Computed values

When CeZrSbO6 [P312] is calculated with SevenNet-l3i5 (machine-learned potential), the elastic constant C44 is 48.46 GPa, the isotropic Poisson ratio (VRH) is 0.315, the longitudinal sound velocity v_l (polycrystalline) is 5.533 km/s, the polycrystalline transverse sound velocity is 2.875 km/s and the Debye characteristic temperature from elastic data is 391.6 K.
When hcp nickel [P6_3/mmc] (applied [0001]–[1-100] shear of +0.75%) is calculated with DFT (PBEsol), the magnetic moment per atom is 0.67 μB/atom. When unstrained Ni (fcc, Fm-3m) is measured, the saturation moment per atom is 0.61 μB (298 K).
When Fe3As [Pm-3n] is calculated with HSE06 hybrid DFT, the average volume per atom is 13.1 A^3/atom.
When V3PO7 [R3m] (up-up-down spin configuration) is calculated with r2SCAN meta-GGA, the largest local magnetic moment (spin contribution) is 1.463 μ_B and the energy relative to the ferromagnetically initialized solution is 62.27 meV per V atom.
We ran rev-vdW-DF2 on Ti2SnPtS8 [P2/m] (+1% equibiaxial strain in (001), other strain components zero) and found that its DOS near E_F (about ±0.4 eV) is 0.250 states/eV per atom, its E_strained − E_unstrained is 1.664 meV per atom and its average in-plane normal stress (+ tensile, − compressive) is 1.542 GPa.
When MnRuRhGa [R3m] (at 12 GPa) is calculated with rMS-RPBEl, the magnetic moment per atom is 0.00 μB/atom.
We ran DFT (PBEsol) on CaCu4As2 [P4_2/mnm] and found that its formation enthalpy is -0.37 eV per atom.
When ScAgHfSe4 [Imma] is calculated with vdW-DF-cx, the m_h* (harmonic average over directions) is 0.278 m0.
When KAlSe2 [I-42d] (2 GPa) is calculated with GW (G₀W₀@r2SCAN), the computed direct gap E_g,dir is 4.537 eV.
We ran PET-OMAD-S (machine-learned potential) on Si4CSn2Ge [P1] (remark: doubtful: it relaxed to a cell whose proportions differ from the given one's by over 8%) and found that its B_0 is 61 GPa.
When NaInHfF6 [P312] (+2% biaxial strain in the (10-10) plane) is calculated with LC-ωPBE, the computed band gap E_g is 10.65 eV.
When C2HgN2 [I-42d] (4 GPa) is calculated with rev-vdW-DF2, the computed direct gap E_g,dir is 4.414 eV.
We ran BEEF-vdW on Sc3Pd2Hg [P4/mmm] and found that its average volume per atom is 19.7 A^3/atom.
When NiPtBi3 [P21/m] is calculated with DFT (PBEsol), the average volume per atom is 22.8 A^3/atom.
We ran DFT (PBEsol) on Ni3InSn2 [P6/mmm] and found that its lowest Γ-point phonon frequency excluding acoustic modes (imaginary reported as negative) is 84.27 1/cm.
We ran r2SCAN meta-GGA on Y2IrPd3 [R-3m] (at 8 GPa) and found that its computed band gap E_g is 0.00 eV.
We ran DFT (PBEsol) on Sn5GeSi4 [Cm] and found that its DOS near E_F (about ±0.2 eV) is 0.041 states/eV per atom.
We ran EAM (force field) on Fe5Al6 [Immm] (under biaxial strain of -0.5% in the (010) plane) and found that its average volume per atom is 14.7 A^3/atom.
We ran PET-OMat-S (machine-learned potential) on Sc2AgLi [Cmcm] and found that its B_0 is 56 GPa.
When MgGa [C2/m] (uniaxially strained by +0.8% along [001]) is calculated with DFT-LDA (remark: doubtful: the cells may differ in a second way, such as a distortion that only some of them made, so their differences needn't come from the stated change), the DOS near E_F (about ±0.2 eV) is 0.378 states/eV per atom and the avg. Fermi velocity v_F is 10.26 10⁵ m/s.
When CsRbHgTe [P-43m] is calculated with LAK, the configurational energy (F-43m ordering taken as zero) is -7.998 meV per atom.
When Ag4TeO4S [P2_13] (10 GPa) is calculated with DFT (PBEsol), the conduction-band effective mass is 0.34 m0.
We ran vdW-DF2 on InV4NiSe8 [F-43m] (remark: doubtful) and found that its computed band gap E_g is 0.00 eV.
When LiZnBN2 [I-4m2] is calculated with PET-OMAD-S (machine-learned potential), the B_0 is 95 GPa.
We ran DFT-LDA on Mg2Zn2SSe2Te [Amm2] (remark: doubtful: it includes the strain energy of another functional's geometry) and found that its formation enthalpy is -0.86 eV per atom.
We ran revTPSS on HgZn5S5Se [P3m1] and found that its computed direct gap E_g,dir is 1.111 eV.
When Fe2NiSi [P4/mmm] is calculated with DFT (PBEsol) (remark: without LO-TO splitting), the top zone-centre optical mode is 363 1/cm.
We ran rVV10 on C6Cl8O4 [P-1] and found that its B_0 is 11 GPa.
We ran DFT-LDA on Hf2PtS6 [P-3m1] and found that its conduction-band effective mass is 0.54 m0.
We ran SevenNet-0 (machine-learned potential) on CsBaH3 [Pm-3m] and found that its average volume per atom is 26.6 A^3/atom.
We ran r2SCAN+rVV10 on WPbO4 [P2_13] (remark: doubtful: it includes the strain energy of another functional's geometry) and found that its formation enthalpy is -2.07 eV per atom. Measurements on WPbO4 (I41/a) find a formation enthalpy of -1121 kJ/mol, or -1.937 eV/atom (298 K, Kubaschewski's thermochemical tables).
When Ni5Ag4 [I4/mmm] is calculated with LAK (remark: doubtful: it includes the strain energy of another functional's geometry), the formation enthalpy is 0.35 eV per atom.